Relaxed structures from a DFT study of Bi on Zn's site in ZnSe (F-43m)

They can include metastable forms and reference structures, such as a clean host or a free molecule. Learned potentials proposed many of the starting structures, and made any amorphous part.

A periodic cell (BiSe27Zn26, charge +3), relaxed in r2SCAN with forces of up to 0.15 eV/Å left:
54
Lattice="-8.4998 0 8.4998 0 8.4998 8.4998 -8.4998 8.4998 0" pbc="T T T"
Zn -2.91 2.918 0.062
Zn -5.607 5.611 0.077
Zn -5.653 2.837 2.835
Zn -2.841 5.665 2.842
Zn -2.903 0.055 2.904
Zn -0.086 2.912 2.916
Zn -8.422 5.607 2.897
Zn -5.606 8.428 2.902
Se -4.247 4.237 4.251
Se -7.085 7.075 4.27
Se -9.918 9.9 4.265
Zn -5.593 0.059 5.599
Zn -8.409 2.915 5.581
Zn -0.07 5.609 5.607
Zn -2.898 8.429 5.59
Zn -2.839 2.84 5.666
Zn -11.322 5.689 5.678
Zn -5.652 5.665 5.661
Zn -8.506 8.506 5.687
Zn -5.693 11.326 5.685
Se -7.082 4.26 7.089
Se -9.918 7.073 7.087
Se -4.259 7.083 7.087
Se -12.741 9.906 7.092
Se -7.088 9.9 7.088
Se -9.909 12.729 7.087
Zn -5.592 2.916 8.436
Zn -2.894 5.609 8.429
Bi -8.508 0.04 8.498
Zn -8.5 5.697 8.499
Zn -11.314 8.51 8.496
Zn -5.686 8.511 8.504
Zn -8.499 11.325 8.501
Se -9.916 4.258 9.911
Se -12.734 7.081 9.918
Se -7.082 7.074 9.913
Se -9.91 9.901 9.913
Se -4.252 9.903 9.909
Se -7.085 12.725 9.919
Se -12.733 12.751 9.939
Se -10.031 15.445 10.043
Se -15.438 10.06 10.072
Zn -5.68 5.688 11.32
Zn -8.494 8.508 11.312
Zn -11.313 11.325 11.311
Se -9.908 7.077 12.734
Se -12.753 9.937 12.748
Se -7.077 9.9 12.737
Se -9.939 12.746 12.743
Se -15.562 12.747 12.756
Se -12.75 15.552 12.751
Se -10.064 10.069 15.418
Se -15.464 15.453 15.467
Se -12.77 12.755 15.561

A periodic cell (BiSe27Zn26, charge +1), relaxed in r2SCAN:
54
Lattice="-8.4998 0 8.4998 0 8.4998 8.4998 -8.4998 8.4998 0" pbc="T T T"
Zn -2.868 2.887 0.075
Bi -8.449 8.407 0.052
Zn -5.671 2.879 2.828
Zn -2.923 0.073 2.929
Zn -0.056 2.908 2.9
Zn -8.485 5.627 2.901
Zn -5.615 8.478 2.884
Se -4.248 4.268 4.253
Se -7.09 7.098 4.256
Se -9.918 9.929 4.274
Zn -5.572 0.074 5.579
Zn -8.424 2.886 5.632
Zn -0.016 5.622 5.607
Zn -2.853 8.459 5.646
Zn -2.826 2.875 5.671
Zn -11.313 5.671 5.686
Zn -5.657 5.693 5.658
Zn -8.5 8.517 5.685
Zn -5.66 11.326 5.682
Se -7.07 4.281 7.088
Se -9.912 7.09 7.087
Se -4.254 7.089 7.099
Se -12.724 9.931 7.08
Se -7.082 9.924 7.091
Se -9.904 12.772 7.096
Zn -5.597 2.91 8.443
Zn -14.096 5.624 8.516
Zn -2.895 5.62 8.484
Zn -8.495 5.699 8.503
Zn -11.315 8.517 8.499
Zn -5.679 8.514 8.507
Zn -8.498 11.341 8.502
Se -9.91 4.281 9.928
Se -12.743 7.097 9.911
Se -7.075 7.085 9.924
Se -9.91 9.924 9.919
Se -4.269 9.928 9.929
Se -12.749 12.735 9.947
Se -7.092 12.779 9.908
Se -15.417 10.122 10.079
Se -10.163 15.415 10.157
Zn -11.341 5.691 11.342
Zn -5.672 5.676 11.329
Zn -8.492 8.514 11.32
Zn -11.317 11.327 11.34
Se -9.899 7.09 12.745
Se -7.069 9.929 12.731
Se -12.727 9.915 12.771
Se -15.555 12.735 12.752
Se -9.916 12.726 12.778
Se -12.741 15.548 12.759
Se -15.34 15.416 15.34
Se -10.017 10.054 15.484
Se -12.721 12.724 15.581

A periodic cell (BiSe27Zn26, charge -1), relaxed in r2SCAN with forces of up to 0.23 eV/Å left:
54
Lattice="-8.4998 0 8.4998 0 8.4998 8.4998 -8.4998 8.4998 0" pbc="T T T"
Zn -2.786 2.813 0.048
Zn -5.72 2.932 2.805
Zn -2.931 0.178 3.033
Zn -8.521 5.664 2.982
Se -4.259 4.288 4.224
Se -7.058 7.145 4.21
Se -9.853 9.997 4.248
Zn -2.837 2.848 5.627
Zn -5.701 5.706 5.635
Zn -8.485 8.531 5.65
Zn -5.626 0.12 5.651
Zn -11.308 5.643 5.668
Zn -8.453 2.771 5.782
Se -4.307 7.123 7.036
Se -9.872 12.684 6.992
Se -7.053 4.27 7.084
Se -9.892 7.095 7.063
Se -7.051 9.93 7.079
Se -12.724 9.966 7.076
Zn -2.604 5.909 8.284
Zn -14.088 5.653 8.446
Zn -8.472 5.693 8.488
Zn -11.318 8.528 8.463
Zn -5.668 8.516 8.516
Zn -8.496 11.336 8.469
Bi -8.904 16.069 8.483
Zn -14.119 11.408 8.573
Se -15.561 9.991 9.807
Se -12.647 12.801 9.808
Se -9.896 4.28 9.916
Se -12.748 7.106 9.879
Se -7.048 7.078 9.937
Se -9.894 9.918 9.902
Se -7.139 12.842 9.877
Se -4.284 9.957 9.957
Se -10.487 15.216 10.611
Zn -8.396 2.845 11.236
Zn -14.204 8.616 11.223
Zn -11.332 5.715 11.307
Zn -8.489 8.505 11.325
Zn -11.338 11.389 11.295
Zn -14.038 14.157 11.29
Se -9.901 7.083 12.743
Se -12.72 9.908 12.696
Se -7.079 9.948 12.729
Se -15.49 12.7 12.656
Se -9.884 12.613 12.871
Se -12.785 15.592 12.855
Zn -8.462 5.57 14.03
Zn -14.118 11.321 14.128
Zn -11.332 8.528 14.162
Se -15.33 15.378 15.262
Se -9.909 9.852 15.649
Se -12.682 12.667 15.594

A periodic cell (BiSe27Zn26, charge -1, atomic moments summing to 1.3 μB), relaxed in r2SCAN with forces of up to 0.22 eV/Å left:
54
Lattice="-8.4998 0 8.4998 0 8.4998 8.4998 -8.4998 8.4998 0" pbc="T T T"
Zn -5.66 2.913 2.795
Zn -8.497 5.661 2.854
Zn -2.993 0.209 2.993
Se -4.227 4.301 4.23
Se -7.069 7.11 4.22
Se -9.887 9.984 4.257
Zn -5.614 0.178 5.613
Zn -8.493 8.515 5.642
Zn -8.501 2.818 5.709
Zn -2.791 2.919 5.662
Zn -5.655 5.716 5.654
Se -7.057 4.278 7.059
Se -9.905 7.09 7.054
Se -4.218 7.109 7.068
Se -7.063 9.922 7.065
Se -12.696 9.988 7.066
Se -9.872 12.797 7.064
Zn -11.242 2.817 8.439
Zn -5.702 2.825 8.499
Zn -8.476 5.686 8.476
Zn -2.852 5.672 8.499
Zn -11.319 8.524 8.465
Zn -5.639 8.515 8.491
Zn -8.479 11.356 8.474
Bi -8.724 15.938 8.751
Se -9.895 4.27 9.895
Se -12.735 7.101 9.879
Se -7.051 7.09 9.905
Se -15.577 9.916 9.854
Se -9.892 9.928 9.89
Se -4.257 9.983 9.889
Se -12.791 12.682 9.887
Se -7.059 12.783 9.872
Se -10.596 15.204 10.597
Zn -8.441 2.821 11.243
Zn -11.306 5.714 11.299
Zn -8.47 8.523 11.314
Zn -14.175 8.576 11.271
Zn -11.327 11.354 11.325
Zn -14.124 14.169 11.322
Se -9.882 7.099 12.731
Se -12.719 9.897 12.726
Se -7.07 9.985 12.697
Se -15.548 12.698 12.685
Se -9.887 12.676 12.798
Se -12.825 15.61 12.826
Zn -8.421 5.663 14.077
Zn -14.129 11.329 14.127
Zn -11.325 14.169 14.125
Zn -11.266 8.576 14.177
Se -15.287 15.483 15.286
Se -9.846 9.903 15.59
Se -12.684 12.693 15.55
Zn -14.084 14.157 16.919

A periodic cell (BiSe27Zn26, charge -3), relaxed in r2SCAN with forces of up to 0.23 eV/Å left:
54
Lattice="-8.4998 0 8.4998 0 8.4998 8.4998 -8.4998 8.4998 0" pbc="T T T"
Zn -2.697 0.156 2.688
Zn -5.722 2.902 2.876
Zn -8.506 11.344 2.856
Se -4.28 4.308 4.279
Se -7.133 7.092 4.255
Se -9.954 9.973 4.299
Zn -2.878 2.9 5.716
Zn -5.713 5.721 5.708
Zn -8.546 8.513 5.673
Zn -6.232 0.5 6.235
Se -7.123 4.278 7.124
Se -9.972 7.09 7.099
Se -4.259 7.092 7.133
Se -7.111 9.909 7.111
Se -9.946 12.737 7.108
Se -12.759 10.026 7.165
Zn -8.546 5.7 8.545
Zn -11.407 8.51 8.532
Zn -5.679 8.513 8.544
Zn -2.859 11.347 8.499
Zn -8.547 11.36 8.544
Zn -14.254 11.331 8.618
Zn -11.312 14.169 8.585
Se -12.796 7.098 9.939
Se -4.304 9.978 9.949
Se -12.779 12.712 9.925
Se -7.109 12.739 9.943
Se -9.877 15.634 9.874
Se -9.965 4.285 9.962
Se -7.102 7.091 9.977
Se -15.696 9.95 9.956
Se -9.941 9.894 9.951
Zn -11.344 5.769 11.349
Zn -14.248 8.589 11.295
Zn -8.588 14.17 11.306
Zn -8.523 8.515 11.424
Zn -11.368 11.337 11.367
Zn -14.157 14.162 11.394
Se -12.309 15.415 12.303
Se -15.633 12.701 12.746
Se -9.935 7.099 12.807
Se -12.779 9.894 12.782
Se -7.167 10.041 12.775
Se -9.922 12.713 12.778
Zn -11.393 14.164 14.146
Zn -14.177 11.362 14.178
Se -14.265 15.298 14.239
Zn -11.297 8.59 14.253
Zn -8.631 11.334 14.267
Zn -16.814 14.337 14.267
Se -12.748 12.712 15.633
Se -9.952 9.94 15.711
Bi -16.287 15.948 16.28
Zn -14.27 14.334 16.822

A periodic cell (BiSe27Zn26, charge -2, atomic moments summing to 0.7 μB), relaxed in r2SCAN with forces of up to 0.24 eV/Å left:
54
Lattice="-8.4998 0 8.4998 0 8.4998 8.4998 -8.4998 8.4998 0" pbc="T T T"
Zn -8.454 5.829 2.721
Zn -5.651 2.87 2.8
Zn -3.025 0.23 3.031
Se -4.228 4.279 4.225
Se -7.026 7.125 4.23
Se -9.87 9.986 4.237
Zn -2.803 2.868 5.644
Zn -8.482 8.511 5.622
Zn -5.733 0.139 5.728
Zn -5.655 5.709 5.657
Se -7.052 4.269 7.05
Se -9.902 7.087 7.034
Se -4.227 7.128 7.028
Se -7.04 9.91 7.042
Se -9.869 12.712 7.022
Se -12.721 9.967 7.069
Zn -11.222 2.821 8.416
Zn -2.652 5.887 8.429
Zn -8.461 5.692 8.457
Zn -11.326 8.513 8.455
Zn -5.624 8.509 8.481
Zn -8.461 11.33 8.45
Zn -14.176 11.351 8.536
Bi -8.892 15.832 8.93
Se -15.581 9.925 9.818
Se -12.728 12.738 9.813
Se -9.89 4.283 9.89
Se -12.743 7.086 9.869
Se -7.04 7.089 9.902
Se -9.889 9.912 9.879
Se -4.238 9.981 9.875
Se -7.034 12.714 9.867
Se -10.798 15.148 10.83
Zn -8.41 2.833 11.224
Zn -14.183 8.597 11.249
Zn -11.311 5.715 11.302
Zn -8.471 8.516 11.315
Zn -11.312 11.405 11.292
Zn -14.066 14.168 11.296
Se -9.875 7.085 12.738
Se -12.692 9.915 12.694
Se -7.076 9.965 12.716
Se -15.526 12.712 12.672
Se -9.819 12.699 12.749
Se -12.925 15.622 12.925
Zn -14.111 11.328 14.108
Zn -16.928 14.121 14.1
Zn -11.301 14.163 14.061
Zn -11.249 8.598 14.182
Zn -8.53 11.324 14.201
Se -15.435 15.485 15.431
Se -12.669 12.703 15.532
Se -9.809 9.893 15.61
Zn -14.106 14.118 16.922

A periodic cell (BiSe27Zn26, atomic moments summing to 0.7 μB), relaxed in r2SCAN with forces of up to 0.14 eV/Å left:
54
Lattice="-8.4998 0 8.4998 0 8.4998 8.4998 -8.4998 8.4998 0" pbc="T T T"
Bi -8.065 7.952 0.431
Zn -5.696 2.912 2.801
Zn -0.076 2.921 2.846
Zn -2.958 0.119 2.884
Zn -8.531 5.631 2.912
Se -4.266 4.304 4.23
Se -7.109 7.123 4.238
Se -9.944 9.956 4.247
Zn -5.598 0.119 5.534
Zn -5.684 5.725 5.648
Zn -2.838 2.916 5.652
Zn -8.518 8.543 5.664
Se -12.742 9.961 7.049
Se -7.098 4.293 7.054
Se -9.931 7.107 7.063
Se -4.264 7.12 7.067
Se -7.098 9.948 7.074
Se -9.918 12.817 7.08
Zn -5.644 2.924 8.42
Zn -14.077 5.629 8.462
Zn -8.505 5.709 8.488
Zn -2.931 5.659 8.47
Zn -11.331 8.542 8.475
Zn -5.679 8.535 8.492
Zn -8.511 11.372 8.484
Se -9.939 4.295 9.895
Se -12.753 7.121 9.888
Se -7.086 7.106 9.909
Se -9.921 9.945 9.895
Se -4.29 9.978 9.897
Se -12.77 12.732 9.916
Se -7.108 12.811 9.882
Se -15.412 10.161 10.079
Se -10.262 15.377 10.212
Zn -11.344 5.723 11.313
Zn -5.682 5.679 11.311
Zn -8.501 8.536 11.315
Zn -11.338 11.347 11.337
Zn -14.114 8.534 11.379
Se -9.924 7.121 12.731
Se -7.095 9.974 12.711
Se -15.579 12.731 12.72
Se -12.761 15.581 12.726
Se -12.7 9.92 12.792
Se -9.927 12.699 12.802
Zn -8.526 5.656 14.064
Zn -11.27 8.566 14.223
Zn -14.157 11.347 14.153
Zn -8.531 11.311 14.213
Zn -11.341 14.178 14.151
Se -15.273 15.372 15.223
Se -9.854 9.902 15.641
Se -12.691 12.696 15.566
Zn -11.281 11.312 16.963

A periodic cell (BiSe27Zn26, charge +2, atomic moments summing to 0.7 μB), relaxed in r2SCAN with forces of up to 0.22 eV/Å left:
54
Lattice="-8.4998 0 8.4998 0 8.4998 8.4998 -8.4998 8.4998 0" pbc="T T T"
Zn -2.906 2.916 0.061
Zn -5.597 5.599 0.057
Zn -5.655 2.836 2.83
Zn -2.84 5.662 2.836
Zn -2.898 0.06 2.897
Zn -0.074 2.914 2.905
Zn -8.422 5.603 2.889
Zn -5.594 8.424 2.894
Se -4.247 4.24 4.244
Se -7.079 7.079 4.259
Se -9.911 9.907 4.257
Zn -5.586 0.058 5.582
Zn -8.416 2.914 5.578
Zn -0.064 5.599 5.59
Zn -2.895 8.421 5.586
Zn -2.837 2.84 5.657
Zn -11.31 5.686 5.669
Zn -5.652 5.663 5.654
Zn -8.499 8.502 5.68
Zn -5.681 11.318 5.675
Se -7.081 4.262 7.081
Se -9.913 7.081 7.079
Se -4.257 7.084 7.081
Se -12.736 9.904 7.08
Se -7.081 9.907 7.078
Se -9.905 12.729 7.079
Zn -5.583 2.915 8.421
Zn -2.89 5.604 8.421
Bi -8.499 0.03 8.472
Zn -8.498 5.696 8.493
Zn -11.311 8.504 8.493
Zn -5.683 8.505 8.495
Zn -8.494 11.316 8.493
Se -9.911 4.261 9.906
Se -12.734 7.076 9.906
Se -7.079 7.079 9.907
Se -9.908 9.909 9.906
Se -4.25 9.907 9.905
Se -7.077 12.731 9.908
Se -12.734 12.752 9.928
Se -10.039 15.443 10.042
Se -15.422 10.069 10.068
Zn -5.675 5.685 11.307
Zn -8.494 8.504 11.301
Zn -11.311 11.321 11.304
Se -9.904 7.079 12.725
Se -12.742 9.932 12.742
Se -7.08 9.904 12.731
Se -15.555 12.749 12.747
Se -9.93 12.748 12.733
Se -12.741 15.554 12.74
Se -10.069 10.072 15.412
Se -15.441 15.436 15.437
Se -12.75 12.751 15.547

A periodic cell (BiSe27Zn26, charge -1), relaxed in r2SCAN with forces of up to 0.12 eV/Å left:
54
Lattice="-8.4998 0 8.4998 0 8.4998 8.4998 -8.4998 8.4998 0" pbc="T T T"
Zn -5.908 5.935 0.211
Zn -2.846 0.112 2.826
Zn -5.644 2.848 2.856
Zn -8.518 5.574 2.945
Se -7.087 7.095 4.236
Se -9.9 9.961 4.248
Se -4.227 4.297 4.259
Zn -5.553 0.168 5.455
Zn -8.601 2.855 5.75
Zn -2.768 2.942 5.675
Zn -5.653 5.736 5.671
Zn -8.494 8.523 5.658
Se -12.706 9.962 7.032
Se -7.092 4.299 7.057
Se -9.927 7.092 7.051
Se -4.236 7.126 7.104
Se -7.086 9.937 7.078
Se -9.843 12.846 7.095
Zn -5.686 2.856 8.422
Zn -8.508 5.712 8.498
Zn -2.902 5.665 8.526
Zn -11.315 8.53 8.471
Zn -5.663 8.552 8.517
Zn -8.496 11.346 8.512
Bi -8.064 16.162 8.54
Se -9.936 4.286 9.896
Se -12.667 7.133 9.943
Se -7.088 7.115 9.923
Se -15.529 9.913 9.873
Se -9.934 9.94 9.913
Se -4.234 9.979 9.904
Se -12.793 12.696 9.893
Se -7.112 12.677 9.996
Se -10.144 15.374 10.203
Zn -8.534 2.805 11.213
Zn -11.288 5.721 11.348
Zn -5.673 5.671 11.318
Zn -14.134 8.531 11.328
Zn -8.499 8.55 11.342
Zn -11.367 11.337 11.357
Se -15.583 12.63 12.617
Se -12.692 15.593 12.643
Se -9.938 7.166 12.775
Se -12.764 9.922 12.785
Se -7.131 10.01 12.757
Se -9.989 12.717 12.821
Zn -8.482 5.653 13.962
Zn -14.137 11.411 14.193
Zn -11.439 14.161 14.203
Zn -11.285 8.647 14.263
Se -15.046 15.223 14.872
Se -9.937 10.01 15.676
Se -12.861 12.84 15.687
Zn -11.37 11.437 16.898

A periodic cell (BiSe27Zn26, charge -1), relaxed in r2SCAN with forces of up to 0.29 eV/Å left:
54
Lattice="-8.4998 0 8.4998 0 8.4998 8.4998 -8.4998 8.4998 0" pbc="T T T"
Zn -5.676 2.882 2.803
Zn -8.482 5.737 2.792
Zn -2.881 0.075 2.885
Se -4.25 4.267 4.23
Se -7.076 7.103 4.225
Se -9.903 9.932 4.255
Zn -5.578 0.066 5.593
Zn -8.4 3.005 5.604
Zn -5.705 5.671 5.643
Zn -2.812 2.876 5.659
Zn -11.313 5.652 5.66
Zn -8.49 8.502 5.658
Zn -2.588 8.206 5.884
Se -7.014 4.243 7.121
Se -4.358 7.007 7.126
Se -9.893 7.065 7.081
Se -12.717 9.94 7.069
Se -7.077 9.927 7.077
Se -9.907 12.797 7.067
Bi -0.643 8.312 7.832
Zn -2.946 5.591 8.518
Zn -14.172 5.736 8.488
Zn -8.475 5.658 8.497
Zn -11.316 8.504 8.482
Zn -5.688 8.51 8.5
Zn -8.504 11.37 8.465
Zn -11.368 3.005 8.572
Zn -14.181 11.262 8.587
Se -12.739 7.097 9.899
Se -7.048 7.065 9.926
Se -15.53 9.846 9.943
Se -9.893 9.927 9.894
Se -4.254 9.954 9.899
Se -7.089 12.8 9.878
Se -9.853 4.246 9.957
Se -12.749 12.641 9.973
Se -10.163 15.458 10.063
Zn -11.331 5.668 11.278
Zn -8.471 8.513 11.289
Zn -16.893 11.259 11.288
Zn -14.137 14.129 11.334
Zn -14.104 8.589 11.364
Zn -11.327 11.258 11.42
Se -9.843 7.009 12.615
Se -7.07 9.947 12.729
Se -15.5 12.636 12.717
Se -9.885 12.819 12.665
Se -12.723 15.575 12.736
Se -12.626 9.751 12.844
Zn -8.453 5.586 14.024
Zn -14.052 11.258 14.142
Se -10.282 10.54 15.189
Se -15.41 15.454 15.311
Se -12.805 12.814 15.587

A periodic cell (BiSe27Zn26, charge -1), relaxed in r2SCAN with forces of up to 0.16 eV/Å left:
54
Lattice="-8.4998 0 8.4998 0 8.4998 8.4998 -8.4998 8.4998 0" pbc="T T T"
Zn -5.669 5.716 0.077
Zn -8.419 5.72 2.827
Zn -2.944 0.176 2.908
Zn -5.652 2.856 2.85
Se -4.236 4.3 4.265
Se -7.064 7.122 4.291
Se -9.925 9.979 4.285
Zn -5.588 0.176 5.554
Zn -8.588 2.872 5.723
Zn -2.791 2.951 5.709
Zn -5.649 5.725 5.697
Zn -8.51 8.529 5.678
Se -7.088 4.295 7.074
Se -9.937 7.097 7.063
Se -4.228 7.139 7.094
Se -7.084 9.944 7.074
Se -12.715 9.979 7.076
Se -9.869 12.858 7.133
Zn -11.279 2.872 8.415
Zn -5.737 2.828 8.464
Zn -8.502 5.711 8.498
Zn -2.934 5.681 8.537
Zn -11.322 8.529 8.492
Zn -5.663 8.546 8.509
Zn -8.495 11.339 8.505
Bi -8.198 16.043 8.791
Se -9.925 4.295 9.913
Se -12.709 7.12 9.935
Se -7.081 7.116 9.919
Se -15.599 9.895 9.899
Se -9.925 9.943 9.916
Se -4.255 9.995 9.892
Se -12.834 12.675 9.905
Se -7.067 12.694 9.931
Se -10.372 15.322 10.372
Zn -8.537 2.826 11.262
Zn -5.678 5.67 11.325
Zn -14.167 8.538 11.332
Zn -8.49 8.546 11.338
Zn -11.301 5.726 11.352
Zn -11.341 11.376 11.359
Se -7.109 9.994 12.749
Se -15.596 12.673 12.666
Se -12.775 15.615 12.72
Se -9.905 7.141 12.774
Se -12.729 9.922 12.769
Se -9.897 12.751 12.763
Zn -8.466 5.681 14.068
Zn -11.367 14.169 14.129
Zn -11.252 8.633 14.249
Zn -14.139 11.377 14.158
Se -15.117 15.313 15.118
Se -12.732 12.751 15.602
Se -9.843 9.959 15.661

A periodic cell (BiSe27Zn26, charge -1), relaxed in r2SCAN with forces of up to 0.18 eV/Å left:
54
Lattice="-8.4998 0 8.4998 0 8.4998 8.4998 -8.4998 8.4998 0" pbc="T T T"
Zn -5.638 5.688 0.052
Bi -8.052 7.754 0.426
Zn -5.666 2.864 2.83
Zn -5.72 8.455 2.772
Zn -2.935 0.139 2.879
Zn -8.442 5.691 2.851
Se -4.248 4.3 4.246
Se -7.089 7.11 4.307
Se -9.932 9.968 4.264
Zn -5.61 0.142 5.556
Zn -2.816 2.931 5.678
Zn -5.656 5.723 5.688
Zn -8.516 8.536 5.681
Se -7.1 4.293 7.051
Se -9.939 7.096 7.054
Se -4.239 7.142 7.078
Se -12.728 9.969 7.063
Se -7.088 9.951 7.067
Se -9.892 12.835 7.104
Zn -5.683 2.898 8.428
Zn -8.506 5.706 8.488
Zn -2.912 5.692 8.497
Zn -11.312 8.535 8.479
Zn -5.669 8.546 8.497
Zn -8.501 11.353 8.494
Se -9.941 4.293 9.893
Se -12.683 7.108 9.906
Se -7.091 7.116 9.906
Se -9.926 9.95 9.905
Se -4.261 9.986 9.889
Se -12.796 12.729 9.895
Se -7.08 12.722 9.913
Se -15.494 10.093 9.996
Se -10.297 15.348 10.285
Zn -8.566 2.892 11.307
Zn -11.301 5.723 11.339
Zn -5.685 5.682 11.311
Zn -8.498 8.546 11.328
Zn -11.365 11.359 11.349
Se -12.76 9.896 12.732
Se -7.107 9.986 12.736
Se -15.601 12.725 12.695
Se -12.776 15.615 12.713
Se -9.915 7.142 12.759
Se -9.921 12.736 12.757
Zn -8.498 5.69 14.083
Zn -14.143 11.36 14.127
Zn -11.368 14.171 14.123
Zn -11.286 8.643 14.21
Zn -8.598 11.351 14.206
Se -15.192 15.334 15.184
Se -9.872 9.948 15.627
Se -12.734 12.737 15.571
Zn -11.292 11.352 16.898

A periodic cell (BiSe64Zn63, charge +1), relaxed in r2SCAN:
128
Lattice="-11.333 0 11.333 0 11.333 11.333 -11.333 11.333 0" pbc="T T T"
Zn -5.659 5.658 0.018
Zn -8.416 8.419 0.026
Zn -2.903 2.903 0.051
Zn -5.681 2.845 2.846
Zn -8.495 5.665 2.838
Zn -2.843 5.683 2.845
Zn -5.659 8.495 2.839
Zn -2.925 0.039 2.928
Zn -0.042 2.915 2.918
Zn -11.309 8.419 2.918
Zn -8.426 11.3 2.908
Se -7.084 7.085 4.25
Se -4.251 4.252 4.252
Se -9.919 9.915 4.258
Se -12.755 12.75 4.265
Zn -5.666 0.009 5.668
Zn -8.487 2.845 5.653
Zn -2.844 2.846 5.681
Zn -11.315 5.658 5.674
Zn -5.667 5.672 5.667
Zn -0.015 5.663 5.666
Zn -14.165 8.493 5.686
Zn -8.494 8.496 5.674
Zn -2.839 8.494 5.658
Zn -11.335 11.334 5.685
Zn -5.661 11.315 5.672
Zn -8.497 14.162 5.684
Se -7.081 4.252 7.083
Se -9.916 7.085 7.086
Se -4.249 7.084 7.084
Se -12.75 9.912 7.088
Se -7.086 9.914 7.087
Se -15.581 12.747 7.086
Se -9.917 12.746 7.089
Se -12.75 15.58 7.089
Zn -8.406 0.04 8.408
Zn -11.282 2.903 8.431
Zn -0.028 8.417 8.417
Zn -2.894 11.289 8.44
Zn -5.652 2.846 8.489
Zn -14.162 5.673 8.505
Zn -8.488 5.683 8.49
Zn -2.839 5.663 8.495
Zn -16.981 8.493 8.502
Zn -11.331 8.503 8.504
Zn -5.676 8.494 8.494
Zn -14.164 11.335 8.503
Zn -8.503 11.331 8.505
Zn -11.336 14.164 8.505
Zn -5.673 14.159 8.505
Zn -8.496 16.978 8.501
Se -9.909 4.263 9.916
Se -12.749 7.083 9.918
Se -7.083 7.085 9.919
Se -15.578 9.912 9.916
Se -9.917 9.914 9.92
Se -4.259 9.911 9.923
Se -12.748 12.745 9.918
Se -7.086 12.746 9.92
Se -18.402 12.751 9.912
Se -15.578 15.58 9.917
Se -9.916 15.577 9.919
Se -12.749 18.411 9.918
Zn -8.415 2.916 11.291
Zn -11.332 5.685 11.335
Zn -5.668 5.663 11.319
Zn -2.918 8.416 11.306
Zn -14.162 8.503 11.336
Zn -8.502 8.502 11.333
Zn -16.981 11.334 11.331
Zn -11.332 11.333 11.334
Zn -5.685 11.333 11.338
Zn -14.162 14.164 11.331
Zn -8.503 14.163 11.338
Zn -11.333 16.987 11.334
Bi -11.316 22.621 11.352
Se -15.581 7.085 12.75
Se -18.408 9.915 12.748
Se -12.746 9.914 12.75
Se -9.918 18.414 12.749
Se -12.75 4.263 12.757
Se -9.914 7.082 12.753
Se -7.085 9.911 12.754
Se -15.578 12.747 12.75
Se -9.916 12.745 12.751
Se -4.263 12.748 12.759
Se -18.386 15.605 12.768
Se -12.748 15.577 12.751
Se -7.088 15.58 12.752
Se -15.614 18.376 12.77
Se -21.069 12.945 12.93
Se -12.967 21.052 12.963
Zn -8.499 5.678 14.168
Zn -11.333 8.503 14.164
Zn -5.681 8.494 14.169
Zn -14.161 11.331 14.163
Zn -8.501 11.334 14.165
Zn -16.983 14.162 14.169
Zn -11.329 14.163 14.164
Zn -14.166 16.978 14.171
Se -12.747 7.085 15.583
Se -15.579 9.914 15.581
Se -9.913 9.911 15.582
Se -12.747 12.746 15.581
Se -7.083 12.745 15.583
Se -18.386 12.756 15.614
Se -21.232 15.604 15.614
Se -15.581 15.573 15.591
Se -9.914 15.58 15.579
Se -18.412 18.405 15.588
Se -12.763 18.375 15.621
Se -15.613 21.224 15.619
Zn -8.498 8.494 16.986
Zn -11.329 11.333 16.982
Zn -14.162 14.159 16.993
Zn -16.997 16.993 17.003
Se -12.744 9.911 18.408
Se -9.908 12.749 18.403
Se -15.598 12.751 18.401
Se -18.409 15.573 18.419
Se -12.757 15.596 18.4
Se -21.231 18.376 18.387
Se -15.58 18.402 18.42
Se -18.382 21.224 18.387
Se -21.036 21.053 21.034
Se -12.904 12.916 21.095
Se -15.599 15.596 21.242
Se -18.379 18.375 21.237
